DFT results

In the lab, SrS (Fm-3m) shows a volume of 27.14 Å³/atom (diffraction). When rock-salt strontium sulfide (space group Fm-3m) is calculated with PBEsol, the volume is 27 Å³ per atom. Experiment gives MgCO3 (R-3c) a volume of 9.29 Å³/atom (diffraction). When magnesite (MgCO3) (space group R-3c) is calculated with PET-OMAD-S (machine-learned potential), the volume is 9 Å³ per atom. Measurements on unstrained BP (F-43m) find a volume of 11.68 Å³/atom (diffraction). We ran PET-MAD-S 1.6 (machine-learned potential) on zinc-blende boron phosphide ((111) in-plane biaxial strain of -3%) and found that its volume is 11 Å³ per atom. When AgSc (Pm-3m) is measured, the volume is 19.86 Å³/atom (diffraction). When B2 AgSc (space group Pm-3m) is calculated with PBE+rVV10L, the volume is 20 Å³ per atom. Experimentally, unstrained KTaO3 (Pm-3m) has a volume of 12.69 Å³/atom (298 K, diffraction). We ran PBE on KTaO3 (space group Pm-3m) (-2.4% biaxial strain in the (001) plane) and found that its volume is 13 Å³ per atom. When CsCl-type MoTa is calculated with PBEsol, the volume is 16 Å³ per atom. Measurements on NbAs (I41md) find a volume of 17.39 Å³/atom (diffraction). We ran SCAN on niobium arsenide (space group P6_3/mmc) and found that its volume is 18 Å³ per atom. When N2SrZn2 (space group P-3m1) is calculated with PBEsol, the volume is 13 Å³ per atom.